{"compound": "RuCoIr", "space_group": "P3m1", "method": "DFT-PBEsol", "remark": "not the ground state", "density of states at the Fermi level [states/eV per atom]": 1.204, "⟨vF⟩ [10⁵ m/s]": 4.109, "spin polarisation in the vicinity of the Fermi level [%]": -12.00, "maximum site-projected spin moment [μ_B]": 1.269}
{"compound": "caesium tetrachlorocuprate", "space_group": "#139", "method": "DFT-PBE", "density of states at the Fermi level [states/eV per atom]": 0.360, "spin polarisation in the vicinity of the Fermi level [%]": 18.70, "maximum site-projected spin moment [μ_B]": 0.336}
{"compound": "HfZr2CN2", "space_group": "P3m1", "system": "at 6 GPa", "method": "DFT-PBE", "density of states at the Fermi level [states/eV per atom]": 0.308}
{"compound": "molybdenum monophosphide", "space_group": "#194", "system": "under biaxial strain of +1% in the (0001) plane", "method": "DFT-PBEsol", "density of states at the Fermi level [states/eV per atom]": 0.428, "⟨vF⟩ [10⁵ m/s]": 5.980, "E_strain [meV atom⁻¹]": 3.299, "mean in-plane normal stress in the tension-positive convention [GPa]": 3.623}
{"compound": "NbSi2V", "space_group": "#65", "method": "DFT-PBE", "density of states at the Fermi level [states/eV per atom]": 0.657, "⟨vF⟩ [10⁵ m/s]": 4.914}
{"compound": "ordered W0.5Mo0.5N", "space_group": "#25", "system": "under biaxial strain of +3% in the (010) plane", "method": "DFT-r2SCAN", "density of states at the Fermi level [states/eV per atom]": 0.557, "⟨vF⟩ [10⁵ m/s]": 5.095}
{"compound": "CGe3Si4", "space_group": "#215", "system": "under biaxial strain of +1.5% in the (001) plane", "method": "GFN1-xTB (tight binding)", "density of states at the Fermi level [states/eV per atom]": 0.107, "E_strain [meV atom⁻¹]": 3.759, "mean in-plane normal stress in the tension-positive convention [GPa]": 2.026}
{"compound": "ζ′-Ag2Ga", "system": "under 6 GPa pressure", "method": "DFT-PBEsol", "remark": "doubtful", "density of states at the Fermi level [states/eV per atom]": 0.317}
{"compound": "HfN2Nb", "space_group": "#59", "method": "DFT-r2SCAN", "density of states at the Fermi level [states/eV per atom]": 0.276}
{"compound": "ReSeTe", "space_group": "R3m", "method": "r²SCAN+rVV10", "density of states at the Fermi level [states/eV per atom]": 0.791, "⟨vF⟩ [10⁵ m/s]": 3.431}
{"compound": "niobium digermanide", "space_group": "#70", "method": "DFT-PBEsol", "density of states at the Fermi level [states/eV per atom]": 0.437}
{"compound": "PdAg2", "space_group": "Immm", "system": "at 6 GPa", "method": "DFT-PBE", "density of states at the Fermi level [states/eV per atom]": 0.290, "⟨vF⟩ [10⁵ m/s]": 10.21}
{"compound": "Al2Pd3Zn3", "space_group": "#25", "system": "under 9 GPa pressure", "method": "DFT-PBE", "density of states at the Fermi level [states/eV per atom]": 0.280}
{"compound": "PdNiGe2", "space_group": "P4mm", "method": "DFT-PBE", "density of states at the Fermi level [states/eV per atom]": 0.296, "⟨vF⟩ [10⁵ m/s]": 6.583}
{"compound": "fcc nickel", "measured": "ordered moment 0.6 μB (for Ni, reduced to saturation at 0 K)", "method": "LAK", "density of states at the Fermi level [states/eV per atom]": 1.126, "⟨vF⟩ [10⁵ m/s]": 3.791, "spin polarisation in the vicinity of the Fermi level [%]": -77.34, "maximum site-projected spin moment [μ_B]": 0.847}
{"compound": "C2NbSc", "space_group": "#166", "system": "under biaxial strain of +1% in the (0001) plane", "method": "DFT-PBE", "density of states at the Fermi level [states/eV per atom]": 0.157, "⟨vF⟩ [10⁵ m/s]": 5.397, "E_strain [meV atom⁻¹]": 3.556, "mean in-plane normal stress in the tension-positive convention [GPa]": 4.735}
{"compound": "CoCu5Sn2", "space_group": "#25", "method": "DFT-PBEsol", "density of states at the Fermi level [states/eV per atom]": 0.563}
{"compound": "CuGaInO4", "space_group": "#160", "method": "PW91", "density of states at the Fermi level [states/eV per atom]": 0.387, "spin polarisation in the vicinity of the Fermi level [%]": -97.52, "maximum site-projected spin moment [μ_B]": 0.617}
{"compound": "BN2Ru", "space_group": "#187", "method": "DFT-r2SCAN", "density of states at the Fermi level [states/eV per atom]": 0.243, "⟨vF⟩ [10⁵ m/s]": 6.258}
{"compound": "ordered NiP0.5As0.5", "space_group": "#12", "system": "under 4 GPa pressure", "method": "DFT-PBEsol", "density of states at the Fermi level [states/eV per atom]": 0.426}
{"compound": "O4TiW", "space_group": "#65", "system": "+2% equibiaxial strain in (010), other strain components zero", "method": "DFT-PBE", "density of states at the Fermi level [states/eV per atom]": 0.696, "mean in-plane normal stress in the tension-positive convention [GPa]": 11.44}
{"compound": "ordered Si0.5Sn0.5", "space_group": "#8", "method": "MS2", "density of states at the Fermi level [states/eV per atom]": 0.410}
{"compound": "BaO2SSn", "space_group": "#123", "system": "under 10 GPa pressure", "method": "DFT-PBEsol", "density of states at the Fermi level [states/eV per atom]": 0.055}
{"compound": "TlInAsBr", "space_group": "Fmmm", "system": "-1% biaxial strain in the (100) plane", "method": "DFT-PBE", "density of states at the Fermi level [states/eV per atom]": 0.199, "E_strain [meV atom⁻¹]": 0.462, "mean in-plane normal stress in the tension-positive convention [GPa]": -0.340}
{"compound": "C54 titanium disilicide", "space_group": "#70", "system": "under biaxial strain of -1.6% in the (010) plane", "method": "DFT-PBEsol", "density of states at the Fermi level [states/eV per atom]": 0.374, "mean in-plane normal stress in the tension-positive convention [GPa]": -8.198}
{"compound": "Bi2HfSb4Sr", "space_group": "#123", "system": "under 2 GPa pressure", "method": "LDA (VWN)", "remark": "doubtful: the k-mesh, or the interpolation on it, may be too coarse", "density of states at the Fermi level [states/eV per atom]": 0.730}
{"compound": "Ta3Pt3Ge2Si", "space_group": "P-6", "system": "on the lattice of Ta3Co3Ge2Si", "method": "DFT-PBEsol", "density of states at the Fermi level [states/eV per atom]": 0.667}
{"compound": "La3ScIn4", "space_group": "I4mm", "method": "DFT-PBE", "density of states at the Fermi level [states/eV per atom]": 1.034}
{"compound": "AlO6Sc2Ti", "space_group": "#123", "method": "DFT-r2SCAN", "density of states at the Fermi level [states/eV per atom]": 0.332}
{"compound": "BaMnPbSb", "space_group": "#44", "method": "vdW-DF-cx", "density of states at the Fermi level [states/eV per atom]": 0.670, "maximum site-projected spin moment [μ_B]": 3.861}
{"compound": "WC-type niobium(III) nitride", "space_group": "#187", "method": "revTPSS", "density of states at the Fermi level [states/eV per atom]": 0.098}
{"compound": "MoPRu", "space_group": "#189", "method": "DFT-PBEsol", "density of states at the Fermi level [states/eV per atom]": 0.779}